Calculated properties

ScHoO3 (Cm) by HSE06 (remark: 4f levels left out) -> computed least direct gap 5.49 eV [measured: ScHoO3 (Pnma): band gap = 5.95 eV (film, ellipsometry)]
ZnMg4S5 (P3m1) by HSE06 -> computed least direct gap 2.96 eV
AlPO4 (R-3m) by HSE06 -> computed least direct gap 7.07 eV
rhombohedral ScCuO2 by HSE06 -> computed least direct gap 3.65 eV [measured: optical gap = 3.88 eV (3-layer polytype, powder, UV-vis absorption spectra)]
BaGeF6 (R-3m) by HSE06 -> computed least direct gap 8.63 eV
Au3Y3Sb4 (I-43d) by HSE06 -> computed least direct gap 1.11 eV
SnHg3F6 (R-3) by HSE06 -> computed least direct gap 3.36 eV
Na3KO2 (I-42d) by HSE06 -> computed least direct gap 3.27 eV, density 2.41 g/cm³, energy above competing phases 52 meV/atom
Na3Mn2O5 (P-1) by r2SCAN+U -> computed least direct gap 1.78 eV
SnZrSe4 (Imm2) by HSE06 -> computed least direct gap 1.23 eV
O3-CoO2 by r2SCAN+U -> computed least direct gap 1.87 eV
MoCaSiN4 (I-4) by PBE -> computed least direct gap 2.36 eV
HfEuO3 (R-3c) by HSE06 -> computed least direct gap 2.30 eV
NaGaTeSe (I212121) by HSEsol -> computed least direct gap 2.54 eV, computed band gap with spin-orbit coupling 2.41 eV, density 4.29 g/cm³, energy above competing phases 18 meV/atom
Mn4AsBr5 (C2/m) by r2SCAN+U+rVV10 -> computed least direct gap 2.38 eV
Y2CdSe4 (P2/m) by HSEsol -> computed least direct gap 2.12 eV, density 5.49 g/cm³, energy above competing phases 84 meV/atom
Pr2CaS4 (I-42d) by HSE06 (remark: 4f levels left out) -> computed least direct gap 2.86 eV
TlBO2 (R32) by HSE06 -> computed least direct gap 1.82 eV
Ba2LuBeO6B (Cm) by HSE06 -> computed least direct gap 5.76 eV
TiFe2Ba3O9 (P3m1) by r2SCAN -> computed least direct gap 0.95 eV
Rb3Cr(O2)4 (I-42m) by r2SCAN -> computed least direct gap 2.56 eV
RbP2N3F2 (P31m) by HSE06 -> computed least direct gap 6.89 eV
InAgRb2Br6 (I4/m) by HSE06 -> computed least direct gap 1.81 eV
RbBiCd2Se4 (P-3m1) by HSE06 -> computed least direct gap 1.99 eV
TiCdTeO6 (P2_1) by r2SCAN -> computed least direct gap 3.01 eV
Cd2CaAsP (P2/m) by HSEsol -> computed least direct gap 1.27 eV, density 5.44 g/cm³, energy above competing phases 4 meV/atom
BaCuVSe4 (Ama2) by HSE06 -> computed least direct gap 1.44 eV
HgLuKF6 (P-6) by HSE06 -> computed least direct gap 5.46 eV
Ag5SbSe4 (Cmc2_1) by HSE06 -> computed least direct gap 0.96 eV, computed band gap with spin-orbit coupling 0.96 eV
CdNH2I (Pmma) by HSE06 -> computed least direct gap 3.59 eV
LaKF4 (R-3m) by HSE06 -> computed least direct gap 8.73 eV
GaSiBr3 (P2_1/m) by r2SCAN -> computed least direct gap 1.01 eV